First-principles data

europium hexaboride [Pm-3m] by rev-vdW-DF2 → magnetic moment 0.97 μB per atom [lab value: net moment = 1 μB/atom]
inverse spinel CuFe2O4 [Imma] by PBE → magnetic moment 0.14 μB per atom [lab value: CuFe2O4 (inverse spinel, Fd-3m): saturation moment per atom = 0.186 μB]
Ba3Gd2P4S16 [Pbcn] by revPBE+D3 (remark: in its own antiferromagnetic order) → magnetic moment 0.00 μB per atom
beta-manganese monoboride by BEEF-vdW → magnetic moment 0.97 μB per atom [lab value: saturation moment per atom = 0.96 μB (0 K)]
rock-salt niobium(IV) carbide [Fm-3m] by r2SCAN-L → magnetic moment 0.00 μB per atom
Sc3CrO6 [R-3] by PBE+D3 (remark: in its own antiferromagnetic order) → magnetic moment 0.00 μB per atom
A15 niobium stannide [Pm-3n] by r2SCANh → magnetic moment 0.18 μB per atom
pseudo-hollandite TlCr5Se8 by PBE+D3 (remark: D3 may have made this false; in its own antiferromagnetic order) → magnetic moment 0.00 μB per atom